Calculated properties

Li3SCl in P63mc by r2SCAN -> magnetic moment 0.00 μB/atom
MnMoTeBr3 in Cmc2_1, No. 36 by r²SCAN+U+rVV10 -> volume 30.3 Å³/atom
diamond cubic Si in Fd-3m by r2SCAN -> computed band gap 0.77 eV [experiment: band gap 1.14 eV (diamond, 298 K)]
BaRh2AsP in I4mm, No. 107 by r2SCAN -> magnetic moment 0.00 μB/atom
BPS4 (boron thiophosphate) in I-4, No. 82 by r²SCAN+rVV10 -> volume 18.7 Å³/atom [experiment: BPS4 (I222): volume 22.15 Å³/atom (diffraction)]
MoBr6Cl2 in P2_1/m, No. 11 by r2SCAN -> formation energy -0.47 eV/atom
Sr2Ni2GeP in Pnma by r²SCAN+rVV10 -> volume 21.1 Å³/atom
LaRuCuP2 in P4/nmm, no spin by r2SCAN -> shear modulus 55 GPa, Young's modulus 142 GPa
K3OCl in Pm-3m by AFQMC on cohesion (with the RPA's size correction) -> cohesive energy by AFQMC 2.91 eV per atom, share of the cohesive energy that comes from correlation 41 %
K2NiBrCl4 in P4/mmm by r²SCAN+U+rVV10 -> magnetic moment 0.12 μB/atom
NaAuSe2 in C2/m, No. 12 by HSE06 -> volume 26.6 Å³/atom [experiment: NaAuSe2 (P21/c): volume 23.74 Å³/atom (diffraction)]
CsCu2AsO4 in I4_1/amd, No. 141, spin polarisation off by r2SCAN -> volume 22.1 Å³/atom